When NaYF4 (P3) is calculated with r2SCAN+rVV10, the ΔHf is -4.06 eV per atom. Measurements on NaYF4 (alloy, P-6) find a formation enthalpy of -2311 kJ/mol (298 K, oxide melt solution calorimetry).
We ran r2SCAN+rVV10 on Ba1 H1 Na2 Sb1 (P4/mmm, No. 123) and found that its ΔHf is -0.68 eV per atom.
We ran r2SCAN meta-GGA on Cu2 Yb1 (Imma, No. 74) and found that its ΔHf is -0.22 eV per atom.
When Cs1 H3 Sr1 (Pm-3m, No. 221) is calculated with r2SCAN meta-GGA, the ΔHf is -0.48 eV per atom.
We ran r2SCAN+rVV10 on SrCo2SiP (I4mm) and found that its ΔHf is -0.66 eV per atom.
When tetragonal Zr2Cu is calculated with rev-vdW-DF2, the ΔHf is -0.16 eV per atom. In the lab, Zr2Cu (I4/mmm) shows a formation enthalpy of -32.85 kJ/mol (high-temperature calorimetry).
When O13 Si7 (P21, No. 4) is calculated with r2SCAN meta-GGA, the ΔHf is -2.90 eV per atom.
We ran r2SCAN meta-GGA on Ca5 N1 (P-3m1, No. 164) and found that its ΔHf is -0.40 eV per atom.
When L-Mg2NF is calculated with r2SCAN+D3, the ΔHf is -2.07 eV per atom.
When Ga2 Zr1 (Cmmm, No. 65) is calculated with r2SCAN meta-GGA, the ΔHf is -0.62 eV per atom.
We ran r2SCAN meta-GGA on Bi2 S4 Sr1 (R-3m, No. 166) and found that its ΔHf is -0.97 eV per atom.
When Pb1 Se4 Ta2 (Imm2, No. 44) is calculated with r2SCAN meta-GGA, the ΔHf is -0.82 eV per atom.
We ran r2SCAN meta-GGA on Ag1 La3 S7 Si1 (P63, No. 173) and found that its ΔHf is -1.86 eV per atom.
We ran r2SCAN+rVV10 on palladium diselenide (P21/c, No. 14) and found that its ΔHf is -0.31 eV per atom.
We ran optB86b-vdW on zinc indium selenide (Amm2, No. 38) and found that its ΔHf is -0.54 eV per atom.
When CsNb2HO5 (Pna21) is calculated with PBE0, the ΔHf is -2.33 eV per atom.
We ran r2SCAN+rVV10 on C4 In2 Sr1 (P6/mmm, No. 191) and found that its ΔHf is -0.17 eV per atom.
We ran r2SCAN+rVV10 on Li2 N1 O2 V1 (Imm2, No. 44) and found that its ΔHf is -2.03 eV per atom.
We ran r2SCAN meta-GGA on Al1 Cu2 Li1 P2 (P-4m2, No. 115) and found that its ΔHf is -0.39 eV per atom.
We ran rev-vdW-DF2 on Si4 Ta1 W1 (Cmmm, No. 65) and found that its ΔHf is -0.35 eV per atom.
When H2 Ir3 Pd3 Pt4 (R-3m, No. 166) is calculated with r2SCAN meta-GGA, the ΔHf is -0.01 eV per atom.
We ran DFT-LDA on F6 K1 Rb1 Sn2 (R3, No. 146) and found that its ΔHf is -2.65 eV per atom.
When ordered PdGa0.5Al0.5 (Fm-3m, No. 225) is calculated with r2SCAN meta-GGA, the ΔHf is -0.72 eV per atom.
We ran r2SCAN+rVV10 on Cs2 Hf1 S1 Se2 (C2221, No. 20) and found that its ΔHf is -1.69 eV per atom.